DFT results

hexagonal pentatitanium trisilicide, substitutional copper impurity at the titanium site (Cu_{Ti}) (15-fold site), 1 in every 20 substituted
functional: GGA-PBEsol
ΔE_sub: 1.90 eV

H4Mg3O9Si2 (space group P31m)
functional: LDA
volume: 9.4 Å3/atom
lab value: volume 9.95 Å³/atom (diffraction)

Ag4AuMg2Pd5 (space group Cm)
functional: EAM (force field)
vt (polycrystal): 1.675 km s⁻¹
Debye temperature from elastic constants: 220.6 K

Be2Se3Zn (space group Cc), (010) facet, 5.6 Å slab
functional: BEEF-vdW
remark: doubtful: it includes the strain energy of another functional's geometry
surface energy: 0.49 J/m²

HfPt4ScSi2 (space group Amm2), substitutional germanium impurity at the silicon site (Ge_{Si}) (next to 3 Hf and 6 Pt), 25% Ge substitution
functional: r²SCAN
cell parameter a: 6.939 Å
b: 3.794 Å
length of lattice vector c: 9.762 Å
avg. dopant–NN distance (9 neighbors): 2.633 Å
per-atom volume change ΔV/V0: 1.157 %

Br2Li4NNa (space group R-3m)
functional: GGA-PBEsol
directional harmonic mean hole mass ⟨1/mh*⟩⁻¹: 1.032 m_0
GH: 20.87 GPa
Hill-averaged Young's modulus: 51.94 GPa
elastic stiffness coefficient c11: 61.88 GPa
elastic stiffness coefficient c12: 24.36 GPa

MnV2Co4Ga (space group I4mm)
functional: r²SCAN
calculated density: 8.133 g cm⁻³
mean distance to the closest neighbouring atom: 2.459 Å
Mn–neighbour distance averaged over the 8 closest atoms: 2.476 Å
V–neighbour distance averaged over the 8 closest atoms: 2.484 Å

FeMnTi2 (space group Fm-3m)
functional: BEEF-vdW
D(E) averaged from about 0.2 eV below to about 0.2 eV above EF: 0.722 states/eV per atom
mean Fermi velocity ⟨vF⟩: 3.790 10⁵ m/s
spin polarisation near the Fermi level: -42.03 %
maximum site-projected spin moment: 0.486 Bohr magnetons